Calculated properties

According to r2SCAN meta-GGA, Ni3SnN (Pm-3m, #221) ((111) biaxial strain, ε = -1.5%) has a lattice constant a of 3.859 Å, a density of 8.931 g/cm³, a mean distance to the nearest neighbour of 2.082 Å, a shortest distance from N to its first shell of neighbours of 1.930 Å, a longest distance from N to its first shell of neighbours of 1.930 Å and a strain normal to the (111) plane of 2.316 %.
According to HSE06 hybrid DFT, BaYAgSe3 (Cmcm, #63) has a lattice constant a of 4.271 Å, a lattice constant b of 14.22 Å, a lattice constant c of 10.74 Å, a density of 5.814 g/cm³ and a mean distance to the nearest neighbour of 2.773 Å. As measured, BaYAgSe3 (Cmcm) has a = 4.239 Å (single crystal, 115 K, single-crystal X-ray diffraction, on the paper's own axes).
According to r2SCAN meta-GGA, La2Co2AlSi (P4mm, #99) has a lattice constant a of 4.075 Å, a lattice constant c of 7.476 Å, a density of 6.027 g/cm³ and a mean distance to the nearest neighbour of 2.568 Å.
At the r2SCAN meta-GGA level, La3YS4 (Cmmm) shows a lattice constant a of 8.242 Å, a lattice constant b of 11.60 Å, a lattice constant c of 4.084 Å, a density of 5.391 g/cm³ and a mean distance to the nearest neighbour of 2.856 Å.
At the GGA-PBEsol level, InAl6P7 (R3m, #160) shows a lattice constant a of 3.908 Å, a lattice constant c of 67.07 Å, a density of 2.772 g/cm³ and a mean distance to the nearest neighbour of 2.375 Å.
At the r2SCAN meta-GGA level, Mo2GaC (P-6m2, #187) shows a lattice constant a of 2.913 Å, a lattice constant c of 7.091 Å, a density of 8.722 g/cm³ and a mean distance to the nearest neighbour of 2.314 Å. Measurements on Mo2GaC (P63/mmc) find a density of 8.79 g/cm³ (theoretical density from lattice parameters).
At the r2SCAN meta-GGA level, MgYAl (P63/mmc) shows a lattice constant a of 4.789 Å, a lattice constant c of 7.112 Å, a density of 3.296 g/cm³ and a mean distance to the nearest neighbour of 2.939 Å.
According to r2SCAN meta-GGA, YWN3 (Cmcm, #63) has a lattice constant a of 3.435 Å, a lattice constant b of 13.16 Å, a lattice constant c of 6.029 Å, a density of 7.670 g/cm³, a mean distance to the nearest neighbour of 1.954 Å and a mean distance from Y to its 7 nearest neighbours of 2.424 Å.
According to r2SCAN meta-GGA, magnesium orthosilicate (Mg2SiO4) (I-42d, #122) (P = 6 GPa) has a lattice constant a of 6.840 Å, a lattice constant c of 6.187 Å, a density of 3.228 g/cm³, a mean distance to the nearest neighbour of 1.722 Å, a shortest distance from O to its first shell of neighbours of 1.629 Å and a longest distance from O to its first shell of neighbours of 1.629 Å. In experiments on Mg2SiO4 (forsterite, Pnma), the density is 3.27 g/cm³ (single crystal, synthetic, grown from boric acid flux).
At the HSE06+D3 level, HfSnSSe3 (P3m1, #156) (P = 4 GPa) shows a lattice constant a of 3.670 Å, a lattice constant c of 11.57 Å, a density of 6.966 g/cm³, a mean distance to the nearest neighbour of 2.610 Å, a shortest distance from Sn to its first shell of neighbours of 2.557 Å and a longest distance from Sn to its first shell of neighbours of 2.645 Å.
At the r2SCAN meta-GGA level, TiSiC2 (R3m, #160) shows a lattice constant a of 3.183 Å, a lattice constant c of 16.03 Å, a density of 3.540 g/cm³, a mean distance to the nearest neighbour of 1.930 Å, a shortest distance from C to its first shell of neighbours of 1.897 Å and a longest distance from C to its first shell of neighbours of 2.083 Å.
According to GGA-PBEsol, Al2PSb (R3m, #160) (P = 1 GPa) has a lattice constant a of 4.082 Å, a lattice constant c of 40.20 Å, a density of 3.550 g/cm³, a mean distance to the nearest neighbour of 2.452 Å, a shortest distance from P to its first shell of neighbours of 2.359 Å and a longest distance from P to its first shell of neighbours of 2.451 Å.
According to HSE06+D3, AsSeCl (P3m1, #156) has a lattice constant a of 3.695 Å, a lattice constant c of 6.160 Å, a density of 4.316 g/cm³ and a mean distance to the nearest neighbour of 2.612 Å.
At the r2SCAN meta-GGA level, platinum diantimonide (PtSb2) (Fm-3m, #225) shows a lattice constant a of 6.597 Å, a density of 10.14 g/cm³ and a mean distance to the nearest neighbour of 2.857 Å. Experimentally, PtSb2 (geversite, pyrite type, Pa-3) has a density of 10.91 g/cm³.
According to r2SCAN meta-GGA, Lu2Si2O7 (C2/m) (at 16 GPa) has a lattice constant a of 6.666 Å, a lattice constant b of 8.307 Å, a lattice constant c of 4.597 Å, a density of 6.870 g/cm³, a mean distance to the nearest neighbour of 1.697 Å and a shortest distance from O to its first shell of neighbours of 1.589 Å. Measurements on Lu2Si2O7 (C2/m) find a = 6.762, b = 8.835, c = 4.711 Å (293 K, X-ray diffraction, on the paper's own axes). Measurements on Lu2Si2O7 (thortveitite type, monoclinic, C2/m) at ambient pressure find a density of 6.23 g/cm³.
At the r2SCAN meta-GGA level, Al2AsSb (Pmn2_1, #31) (P = 1.5 GPa) shows a lattice constant a of 4.149 Å, a lattice constant b of 7.200 Å, a lattice constant c of 6.818 Å, a density of 4.087 g/cm³, a mean distance to the nearest neighbour of 2.497 Å and a shortest distance from Sb to its first shell of neighbours of 2.612 Å.
According to GGA-PBEsol, GaAl2B2N5 (R3m) (-0.75% biaxial strain in the (0001) plane) has a lattice constant a of 2.895 Å, a lattice constant c of 35.97 Å, a density of 4.108 g/cm³, a mean distance to the nearest neighbour of 1.687 Å, a shortest distance from N to its first shell of neighbours of 1.503 Å and a longest distance from N to its first shell of neighbours of 1.930 Å.
At the r2SCAN meta-GGA level, TiTa5Pt2 (P-4m2, #115) shows a lattice constant a of 5.154 Å, a lattice constant c of 5.107 Å, a density of 16.44 g/cm³ and a mean distance to the nearest neighbour of 2.635 Å.
At the GGA-PBEsol level, tellurium dioxide (TeO2) (C2, #5) (P = 6 GPa) shows a lattice constant a of 6.823 Å, a lattice constant b of 4.427 Å, a lattice constant c of 5.236 Å, a density of 6.713 g/cm³, a mean distance to the nearest neighbour of 1.950 Å and a shortest distance from O to its first shell of neighbours of 1.933 Å. When TeO2 (paratellurite, P41212) at ambient pressure is measured, the density is 6 g/cm³ (293 K).
At the r2SCAN meta-GGA level, Ti2TaVC4 (R-3m, #166) shows a lattice constant a of 3.061 Å, a lattice constant c of 29.81 Å, a density of 7.738 g/cm³ and a mean distance to the nearest neighbour of 2.151 Å.
According to HSE06 hybrid DFT, MgPb2SnTe4 (C2/m, #12) (P = 3 GPa) has a lattice constant a of 14.65 Å, a lattice constant b of 4.388 Å, a lattice constant c of 7.576 Å, a density of 7.387 g/cm³, a mean distance to the nearest neighbour of 3.029 Å and a mean distance from the Te site to its 6 nearest neighbours of 3.111 Å.
According to r2SCAN meta-GGA, Na2SrSe2 (P-3m1) has a lattice constant a of 4.612 Å, a lattice constant c of 7.526 Å, a density of 3.491 g/cm³, a mean distance to the nearest neighbour of 2.928 Å and a mean distance from Na to its 4 nearest neighbours of 2.892 Å.
At the r2SCAN meta-GGA level, Zn2SeTe (P-4m2) (+0.5% uniaxial strain along [001]) shows a lattice constant a of 4.166 Å, a lattice constant c of 5.903 Å, a density of 5.468 g/cm³, a mean distance to the nearest neighbour of 2.524 Å, a shortest distance from Te to its first shell of neighbours of 2.615 Å and a longest distance from Te to its first shell of neighbours of 2.615 Å.
According to r2SCAN meta-GGA, Al4N3P (P-43m, #215) has a lattice constant a of 4.650 Å, a density of 2.988 g/cm³, a mean distance to the nearest neighbour of 1.990 Å, a shortest distance from P to its first shell of neighbours of 2.193 Å and a longest distance from P to its first shell of neighbours of 2.193 Å.